Simulation summary

1. Zn2O [#4]: r²SCAN volume per atom 13 Å³/atom
2. NaFeO2 [#43]: HSE volume per atom 15 Å³/atom [experiment: NaFeO2 (Pna21): volume = 13.60 Å³/atom (diffraction)]
3. La5P3Te [#63]: HSE volume per atom 30 Å³/atom
4. RbAgFeF6 [Imma]: r²SCAN volume per atom 16 Å³/atom
5. Fe3GaO6 [#146]: r²SCAN+U volume per atom 10 Å³/atom
6. PdSi6 [P-3m1]: r²SCAN volume per atom 19 Å³/atom
7. Al2O3 [#12]: r²SCAN volume per atom 11 Å³/atom [experiment: volume = 9.37 Å³/atom (diffraction)]
8. luzonite (Cu3AsS4): HSEsol volume per atom 18 Å³/atom [experiment: Cu3AsS4 (Pmn21): volume = 18.46 Å³/atom (diffraction)]